Computed values

Ti₆GaSi in Pm3̄, #200 was studied in DFT-PBEsol, where its lowest Γ-point phonon frequency excluding acoustic modes (imaginary reported as negative) equals 157.5 cm-1.

Within DFT-PBEsol, B4CO4 in I-4 (at 2.5 GPa) is found to have a lowest Γ-point phonon frequency excluding acoustic modes (imaginary reported as negative) of 478.1 cm-1, a lattice thermal conductivity at 300 K, averaged over x, y and z of 165.9 W/mK, a lattice thermal conductivity perpendicular to the c axis at 300 K of 166.9 W/mK, a c-axis κ_lat at 300 K of 163.9 W/mK and a mean κ_lat of the monoisotopic crystal at T = 300 K of 177.9 W/mK.

Within rVV10, FeS in P4/nmm (+1% uniaxial strain along [100]) is found to have a lowest Γ-point phonon frequency excluding acoustic modes (imaginary reported as negative) of 241.1 cm-1.

Within DFT (r2SCAN), n = 3 Ruddlesden–Popper Sr₄Ti₃O₁₀ (biaxially strained by +0.8% in the (110) plane) is found to have a lowest Γ-point phonon frequency excluding acoustic modes (imaginary reported as negative) of -53.93 cm-1, an average electronic part of the relative permittivity of 5.098 and an isotropically averaged refractive index n(λ → ∞) of 2.258. As measured, unstrained Sr4Ti3O10 (I4/mmm) has an electronic permittivity of 4.7 (powder, infrared reflectivity fit).